DFT results

formula, symmetry, case, functional, remark, result, measured
Cu₂InAlO₄, "P6̄m2, no. 187", -, DFT (PBEsol), -, mean atomic volume 11.8 Å3/atom, -
Cs₂CuAlI₆, "Fm3̄m, no. 225", -, r2SCAN+SOC, doubtful: it includes the strain energy of another functional's geometry, enthalpy of formation -1.11 eV atom⁻¹, -
PZT 50/50, "I4mm, no. 107", "biaxial ε∥ = +0.75%, (001) plane", DFT (PBEsol), -, out-of-plane strain ε⊥ for the (001) orientation -0.938 %, -
CoAg2Al, P3m1, +0.75% uniaxial strain along [11-20], PET-OMat-S (machine-learned potential), -, strain energy 0.262 meV atom⁻¹; tension-positive uniaxial stress 0.692 GPa, -
2H-zinc selenide, -, "biaxial ε∥ = +1%, (0001) plane", Stillinger-Weber (force field), -, lowest ω_opt(Γ) (< 0 if imaginary) 75.41 cm^-1, -
ZnCd5Te6, P31m, +2% biaxial strain in the (0001) plane, HSEsol, -, calculated E_gap 1.34 eV, -
MgInAlO₄, "R3m, no. 160", "biaxial ε∥ = +0.8%, (0001) plane", DFT (PBEsol), -, length of lattice vector a 3.311 Å; lattice constant c 25.00 Å; density ρ 4.829 g/cm^3; mean nearest-neighbour distance 1.946 Å; minimum distance from Al to its nearest neighbors 1.851 Å; maximum first-shell Al–neighbour separation r_max 1.912 Å, -
Ca2SeTe, P-6m2, on the lattice of Mn2SeTe, optB88-vdW, -, calculated minimum direct band gap 1.244 eV, -
AuZn₃, "Pm3̄m, no. 221", -, DFT (PBE), without LO-TO splitting, maximum zone-center phonon frequency (no LO-TO splitting) 166 cm^-1, -
GeSi3O8, P321, P321 order with 12% unlike pairs, DFT (PBE), -, total energy with respect to the P3-ordered phase -4.958 meV atom⁻¹, -
Li₂HOI, "Pnma, no. 62", sheared by +1.8% between the [100] and [010] axes, RPBE, -, strain energy 0.095 meV atom⁻¹; shear stress σs 0.082 GPa, -
GaAl₂BN₄, "Pm, no. 6", -, DFT (PBE), -, "lowest ω_opt(Γ) (< 0 if imaginary) -148.9 cm^-1; orientationally averaged electronic relative permittivity εr,∞ 5.180", -
SiO2, Fd-3m, "+1% biaxial strain in the (111) plane, other dimensions held", non-SCC DFTB (tight binding), without LO-TO splitting, maximum zone-center phonon frequency (no LO-TO splitting) 1242 cm^-1, "unstrained SiO2 (rutile (stishovite), P42/mnm): highest zone-centre phonon 967 cm⁻¹ (Raman scattering)"
cubic aluminum fluoride, -, "biaxial ε∥ = -3%, (001) plane", DFT (PBEsol), doubtful, hole effective mass mh* harmonically averaged over directions 2.500 m₀, -
In₄GaP₃Sb₂, "Cm, no. 8", -, PET-OMat-S+D3(BJ) (machine-learned potential), -, B0 54 GPa, -
GaAl₂As₃, "Cc, no. 9", -, r2SCAN meta-GGA, doubtful: it includes the strain energy of another functional's geometry, enthalpy of formation -0.57 eV atom⁻¹, -
Li₂BiAsF₁₂, "P1̄, no. 2", -1% strain applied along the [001] axis, DFT (PBE), -, strain energy 0.389 meV atom⁻¹; tension-positive uniaxial stress -0.249 GPa, -
InAg₇Se₄, "C2/m, no. 12", -, DFT (PBEsol), without LO-TO splitting, maximum zone-center phonon frequency (no LO-TO splitting) 237 cm^-1, -
Mg2SSe, P-4m2, -2% biaxial strain in the (001) plane, HSE06 hybrid DFT, -, calculated E_gap 3.81 eV, -
Pd₄GeSi, "P6̄m2, no. 187", -, r2SCAN meta-GGA, -, density of states within about 0.2 eV of the Fermi energy 0.452 states/eV per atom, -
InSbSe₃, "R3m, no. 160", -, PBEsol+D3(BJ), -, mean atomic volume 24.1 Å3/atom, -
WSeTe, P63mc, -1% uniaxial strain along [11-20], DFT-LDA, -, hole effective mass mh* harmonically averaged over directions 1.000 m₀, -
CdZnO2, P4/mmm, -, r2SCAN+rVV10, -, enthalpy of formation -1.18 eV atom⁻¹, -
anti-CdCl2-type Cs2O, R-3m, -, PBE+D3(BJ), -, hole effective mass mh* harmonically averaged over directions 2.311 m₀, -